Within TASK, SbB$_3$O$_6$ in No. 5 is found to have a calculated energy band gap of 5.5 eV.
epsilon-silver vanadium oxide was studied in DD-r²SCANH with spin-orbit coupling, where its calculated energy band gap equals 2.0 eV. As measured, Ag2V4O11 (C2/m) has a band gap of 2.1 eV (nanostructure, UV-vis absorption).
HoMgGe in No. 189 was studied in DFT (r2SCAN) (remark: 4f levels left out), where its calculated energy band gap equals 0.0 eV.
Within r²SCAN+D4, Bi3SbS6 in P21/m is found to have a calculated energy band gap of 1.5 eV.
Rb$_2$CN$_2$ (rubidium carbodiimide) in No. 12 was studied in hybrid DFT (HSE06), where its calculated energy band gap equals 4.2 eV.
Na$_2$CdSnS$_4$ in No. 31 was studied in DFT (r2SCAN), where its calculated energy band gap equals 2.1 eV.
Within hybrid DFT (HSE06), Cd$_4$Te$_2$SeS in No. 82 is found to have a calculated energy band gap of 1.6 eV.
Within HSE06 with spin-orbit coupling, Bi$_2$Sb$_2$S$_3$ in No. 166 is found to have a calculated energy band gap of 0.2 eV.